Computed values

1. TlBiS₂ (R-3m, rhombohedral): DFT (PBEsol) atomic volume 26.0 Å³/atom [expt.: volume 26.59 Å³/atom (295 K, diffraction)]
2. Sc₃InN₄ (Cmmm, orthorhombic): PET-OMat-S (machine-learned potential) atomic volume 11.9 Å³/atom
3. SrCo₂As₂ (I4/mmm, tetragonal), silicon incorporated on the arsenic sublattice, with 25% silicon: WC average DOS within approximately ±0.4 eV of the Fermi level 0.693 states/eV per atom, spin polarization P close to the Fermi level 11.28 %, total magnetic moment per cell 2.22 μB, largest single-site spin moment (m_max) 0.547 μB
4. LiCdGa₂ (P2/m, monoclinic), neutral gallium on the cadmium site (site 2 of 2), supercell size: 24 atoms: DFT (PBEsol) average DOS within approximately ±0.4 eV of the Fermi level 0.346 states/eV per atom
5. MgFe₂O₃, film, in (001) orientation,, ≈13 Å thick, Fe → Ni substitution at the outermost Fe sites: DFT (PBEsol) average nearest-neighbor distance 2.084 Å, separation of the outermost nuclei along the surface normal 10.62 Å, d_NN between a substituted site and the rest of the film 2.100 Å
6. LuGaO₃ (R3c, rhombohedral): r2SCAN meta-GGA orientationally averaged effective hole mass (harmonic average) 4.302 m_e, Voigt–Reuss–Hill shear modulus 75.41 GPa, Young's modulus (Voigt–Reuss–Hill average) 195.8 GPa, single-crystal elastic constant C11 329.9 GPa, single-crystal elastic constant C12 170.3 GPa, single-crystal elastic constant C13 91.86 GPa
7. Li4SiGeO6 (Cm): DFT (PBEsol) polycrystalline longitudinal sound velocity 6.714 km s⁻¹, transverse sound velocity v_t of the polycrystalline aggregate 3.855 km s⁻¹, Θ_D (elastic) 587.4 K
8. zinc blende MgSe (110) surface (F-43m, cubic), d_slab = 8.4 Å: rSCAN ionization energy 6.57 eV
9. NbW₃ (Fm-3m, cubic): DFT (PBE) average DOS within approximately ±0.4 eV of the Fermi level 0.413 states/eV per atom, Voigt–Reuss–Hill shear modulus 120.0 GPa, Young's modulus (Voigt–Reuss–Hill average) 313.6 GPa, max. Γ phonon freq. (computed cell) 239.9 1/cm, ΔE_mix vs. Im-3m Nb and Im-3m W -70.37 meV atom⁻¹, Voigt-Reuss-Hill Poisson ratio ν_VRH 0.307
10. TaMoSe₄ (Cm, monoclinic), 2D form, 3-layer: rVV10 calculated energy gap 0.00 eV
11. Cs₃La₃Si₂I₄ (Cc, monoclinic): DFT (PBEsol) calculated largest energy gap near the Fermi level 0.593 eV, calculated HOMO-LUMO energy gap ΔE_HL 0.593 eV
12. CdHgS₂ (P-4m2, tetragonal), gold incorporated on the cadmium sublattice, 1 out of 8: r2SCAN meta-GGA calculated largest energy gap near the Fermi level 0.258 eV, calculated HOMO-LUMO energy gap ΔE_HL 0.000 eV
13. orthorhombic tridymite (SiO₂) (C222₁, orthorhombic), (110) face, d_slab = 13.1 Å: DFT (PBEsol) surface formation energy 1.86 J m⁻² [expt.: SiO2 (amorphous): mean surface energy 0.27 J/m² (surface enthalpy)]
14. L12 FePd3 (Pm-3m), (111) surface, 6.6 Å film: MEAM (force field) surface formation energy 1.78 J m⁻²
15. Al₅PAs₄ (Cm, monoclinic): PET-MAD-S 1.6 (machine-learned potential) atomic volume 22.4 Å³/atom
16. GeSi3C3Sn (P3m1), neutral Si-on-C antisite (site 3 of 3), 32-atom cell: optB86b-vdW average DOS within approximately ±0.4 eV of the Fermi level 0.144 states/eV per atom
17. GaB₃N₂P₂ (Cm, monoclinic): DFT (PBE) average DOS within approximately ±0.4 eV of the Fermi level 0.092 states/eV per atom
18. Ni3Sn2Sb2 (C2/m): DFT (PBEsol) formation energy from the elements -0.26 eV per atom
19. Al₅As₃Sb₂ (C2, monoclinic): DFT (PBE) formation energy from the elements -0.34 eV per atom
20. hexagonal GeO₂: HSE06@PBE calculated largest energy gap near the Fermi level 5.276 eV, calculated HOMO-LUMO energy gap ΔE_HL 5.276 eV [expt.: band gap 6.6 eV (hexagonal, quartz type)]
21. L10 CoPt (P4/mmm), (110) surface, 9.4 Å film: DFT (PBE) electron work function 4.93 eV
22. YN (F-43m, cubic), neutral yttrium vacancy, supercell size: 32 atoms: DFT (PBE) total magnetic moment per cell 3 μB, largest single-site spin moment (m_max) 0.347 μB
23. Ag₅SnPbO₆ (P312, trigonal), neutral oxygen vacancy, supercell size: 26 atoms: DFT-LDA (remark: doubtful: the average over energy may be far from the value at the Fermi level itself, and can even change the other way) average DOS within approximately ±0.4 eV of the Fermi level 0.113 states/eV per atom
24. HfGeO₄ (Cmmm, orthorhombic), neutral hydrogen interstitial defect, supercell size: 24 atoms: r2SCAN meta-GGA calculated largest energy gap near the Fermi level 2.401 eV, calculated HOMO-LUMO energy gap ΔE_HL 0.000 eV